Simulation summary

MACE-MPA-0 (machine-learned potential) run on Cu4In3Sn3 (space group P3m1) finished: mean atomic volume = 21.1 Å³/atom
rVV10 run on C5H9NO3S (space group No. 1), at p = 4.5 GPa finished: mean atomic volume = 7.8 Å³/atom; vs lab value: C5H9NO3S (P1) at ambient pressure: volume 9.70 Å³/atom (298 K, diffraction)